Sr2BiSbO6 (space group R-3)
functional: DFT (PBEsol)
transverse elastic wave velocity in the polycrystal: 2.478 km s⁻¹
Debye temperature from elastic constants: 338.5 K

GeSi5 (space group Cmc21)
functional: r2SCAN meta-GGA
V/N: 22.0 Å³/atom

beta-zirconium nitride bromide
functional: GW (G0W0@r2SCAN)
calculated band-gap energy: 2.46 eV

Bi12SnO20 (space group I23)
functional: HISS
calculated minimum vertical band gap: 4.639 eV
orientationally averaged effective hole mass (harmonic average): 0.954 m0
isotropic shear modulus μ (Hill approximation): 33.92 GPa
Hill Young's modulus EH: 86.30 GPa
second-order elastic constant C11: 134.2 GPa
second-order elastic constant C12: 27.66 GPa

antiperovskite Mn3InN (space group Pm-3m)
functional: DFT-LDA
magnetic moment per atom: 0.56 μB/atom
lab value: saturation moment per atom 0.618 μB (perovskite, ferromagnetic, per Mn atom)

ordered Sn0.3Si0.7 (space group I-4m2), uniaxially strained by +3% along [110], zero transverse strain
functional: DFT (PBEsol)
E_strained − E_unstrained: 7.548 meV per atom
uniaxial stress (tension positive): 3.350 GPa

B2NP (space group R3m)
functional: DFT (PBEsol)
second-order elastic constant C44: 180.6 GPa
Poisson's ratio (Hill): 0.169
theoretical Vickers hardness (Hv, empirical model): 28.58 GPa
polycrystalline longitudinal sound velocity: 12.23 km s⁻¹
transverse elastic wave velocity in the polycrystal: 7.721 km s⁻¹
Debye temperature from elastic constants: 1229 K

Mg2HgZn2S5 (space group R3m)
functional: DFT (PBEsol)
electron effective mass m*: 0.17 m0

CaLiPb (space group I4/mmm)
functional: PET-OMAD-S (machine-learned potential)
isotropic shear modulus μ (Hill approximation): 13.99 GPa
Hill Young's modulus EH: 36.21 GPa
second-order elastic constant C11: 47.40 GPa
second-order elastic constant C12: 19.72 GPa
second-order elastic constant C13: 22.31 GPa
second-order elastic constant C33: 40.28 GPa

Al2BP3 (space group I-4m2)
functional: r2SCAN meta-GGA
V/N: 17.4 Å³/atom

rhombohedral perovskite lanthanum aluminum oxide, uniaxial strain ε = -1.2% along [1-100]
functional: PET-OMat-S (machine-learned potential)
V/N: 11.1 Å³/atom
lab value: unstrained LaAlO3 (R-3c): volume 10.85 Å³/atom (diffraction)

CaMgSn2O6 (space group Imm2)
functional: r2SCAN meta-GGA
low-frequency dielectric constant: 23.1

Rb2SeCl4IBr (space group I4mm)
functional: PET-OMat-S+D3(BJ) (machine-learned potential)
V/N: 31.3 Å³/atom

YAuP2 (space group I-4m2), in the YNiP2 lattice
functional: r2SCAN meta-GGA
electronic DOS in a window of about ±0.2 eV centered on the Fermi energy: 0.185 states/eV per atom
mean Fermi velocity ⟨vF⟩: 6.528 10⁵ m/s
directionally averaged bare plasma frequency: 4.040 eV
Drude ħω_p (ab-plane component): 4.247 eV
free-carrier plasma energy in the c direction: 3.590 eV
ρ0λ averaged over transport directions: 23.63 10⁻¹⁶ Ω m²

SnGe2S6 (space group Fdd2)
functional: DFT (PBEsol)
lowest zone-center optical phonon frequency (negative if imaginary): 32.19 cm-1
relative permittivity εr (electronic contribution, averaged over directions): 4.817
orientationally averaged refractive index in the long-wavelength limit: 2.195

CrC2 (space group P6/mmm)
functional: DFT (PBEsol)
remark: not the ground state
magnetic moment per atom: 0.66 μB/atom

VSi (space group Pnma)
functional: PET-OMAD-S (machine-learned potential)
E_form: -0.51 eV per atom

W4S2TeSe5 (space group Cm)
functional: r2SCAN+rVV10
V/N: 20.6 Å³/atom

Mg3STe2 (space group Imm2)
functional: DFT (PBEsol)
lowest zone-center optical phonon frequency (negative if imaginary): 50.00 cm-1
relative permittivity εr (electronic contribution, averaged over directions): 5.290
orientationally averaged refractive index in the long-wavelength limit: 2.300

ordered LiInS1.5Se0.5 (space group C2)
functional: r2SCAN meta-GGA
V/N: 23.7 Å³/atom

tantalum monocarbide (space group P-62m)
functional: PET-OMAD-S (machine-learned potential)
V/N: 12.0 Å³/atom
lab value: TaC (Fm-3m): volume 11.04 Å³/atom (diffraction)

Y3GaSe2 (space group Immm), -2% biaxial strain parallel to (001)
functional: r2SCAN meta-GGA
lowest zone-center optical phonon frequency (negative if imaginary): 97.68 cm-1

Ti3Pt (space group Pm-3n), at 1.5 GPa
functional: DFT (PBEsol)
remark: without LO-TO splitting
highest Γ-point phonon frequency: 315 cm-1

sodium hydrogen fluoride (space group Pnnm)
functional: r2SCAN+D3(BJ)-ATM
E_form: -2.41 eV per atom
lab value: NaHF2 (R-3m): formation enthalpy -920.5 kJ/mol, or -2.385 eV/atom (298.15 K, evaluated thermochemical table)